With PBEsol, we obtain for In2S2Se (I41md) a static k value of 8.1.
Calculations on ZrNbGa2Sb2 (P4mm) with PET-OMat-S (machine-learned potential) yield a formation energy of -0.34 eV per atom.
With PBEsol, we obtain for Cs<sub>2</sub>Rb<sub>2</sub>NaLi<sub>3</sub>S<sub>4</sub> (Fmm2, orthorhombic) a m<sub>e</sub>* of 0.30 mₑ.
Calculations on Mg<sub>5</sub>Co (P4/mmm, tetragonal) with EAM (force field) (remark: doubtful: it relaxed to a cell whose proportions differ from the given one's by over 8%; without LO-TO splitting) yield an ω<sub>max</sub>(Γ) of 274 cm-1.
Calculations on InSc2AlSb4 (R3m) with GAM yield a formation energy of 0.08 eV per atom.
Calculations on W<sub>2</sub>Nb<sub>2</sub>S<sub>4</sub>Te<sub>3</sub>Se (Pm, monoclinic) with r²SCAN+rVV10 (remark: doubtful: the cell and its end members may not have kept one structure) yield an enthalpy of mixing ΔH<sub>mix</sub> from the R3m end members WNbS<sub>2</sub>Se<sub>2</sub> and WNbS<sub>2</sub>Te<sub>2</sub> of -3.920 meV per atom.
Calculations on cubic K<sub>2</sub>SiH<sub>6</sub> (Fm-3m, cubic) with B3LYP yield a calculated energy gap of 3.76 eV.
With PBEsol, we obtain for TaRuBi (F-43m, cubic) (remark: without LO-TO splitting) an ω<sub>max</sub>(Γ) of 213 cm-1.
With PBEsol, we obtain for kesterite-type Cu<sub>2</sub>ZnSnS<sub>4</sub> (+3% uniaxial strain along [001], other dimensions held) (remark: doubtful: the gap is so narrow that the bands may be crossed or inverted) a calculated direct band gap of 0.048 eV.
Calculations on Zr<sub>4</sub>AgAl<sub>3</sub> (Pmmm, orthorhombic) with rev-vdW-DF2 yield a mean density of states in a window of roughly ±0.2 eV centred on E<sub>F</sub> of 0.788 states/eV per atom.
Calculations on NaLi<sub>3</sub>B<sub>2</sub>F<sub>10</sub> (C2/m, monoclinic) (+1% biaxial strain in the (001) plane) with PET-OMat-S (machine-learned potential) yield a lowest optical phonon frequency at Γ (imaginary shown as negative) of -93.59 cm-1.
With HSE06, we obtain for alarsite (AlAsO<sub>4</sub>) a V/N of 14.2 Å³ per atom. In experiments on it, the volume is 13.61 Å³/atom (173 K, diffraction).
Calculations on Hg7S4Te3 (R3m) with HSE06 yield a calculated energy gap of 0.00 eV.
Calculations on MgLu<sub>2</sub>HfO<sub>6</sub> (R-3, rhombohedral) with PET-OMAD-S (machine-learned potential) yield a lowest optical phonon frequency at Γ (imaginary shown as negative) of 105.3 cm-1.
Calculations on SrTiP2O8 (P-3) with HISS+SOC yield a m<sub>e</sub>* of 2.13 mₑ.
Calculations on Rb2KTcO4 (I-4) (at 2.5 GPa) with LDA yield a V/N of 17.4 Å³ per atom.
Calculations on Pd<sub>2</sub>AuIn<sub>4</sub> (C2/m, monoclinic) with PBEsol yield a V/N of 21.1 Å³ per atom.
With HSE06, we obtain for TiHfCN (Pmm2, orthorhombic) (on the lattice of TiNbCN) a mean density of states in a window of roughly ±0.2 eV centred on E<sub>F</sub> of 0.346 states/eV per atom and a mean Fermi speed of 4.062 10⁵ m/s.
Calculations on In<sub>5</sub>P<sub>4</sub>Sb (I-4m2, tetragonal) with PET-OMAD-S (machine-learned potential) yield a bulk elastic modulus of 59 GPa.
Calculations on SnSi7 (Cm) (+0.8% biaxial strain in the (001) plane) with evGW0@r²SCAN yield a calculated energy gap of 0.86 eV.
With evGW@r²SCAN, we obtain for beta-TeO<sub>3</sub> (+0.8% uniaxial strain along [0001]) a calculated energy gap of 3.95 eV. When unstrained TeO3 (VF3-type rhombohedral (phase I, beta-TeO3), R-3c) is measured, the band gap is 3.25 eV (powder).
Calculations on Cu<sub>2</sub>InGaO<sub>4</sub> (Pmma, orthorhombic) with PBEsol yield a formation energy of -1.24 eV per atom.
Calculations on BeZn<sub>3</sub>SeTe<sub>3</sub> (Cm, monoclinic) with r2SCAN yield a lattice parameter a of 15.40 angstrom, a lattice parameter b of 4.162 angstrom, a length of lattice vector c of 7.199 angstrom, a D<sub>calc</sub> of 5.413 g/cc, a nearest-neighbor distance averaged over all atoms of 2.475 angstrom and a β (conventional cell) of 117.5 degrees.
Calculations on La2In2O2Se3S (Pmc21) with LDA yield an orientationally averaged effective hole mass (harmonic average) of 1.401 mₑ.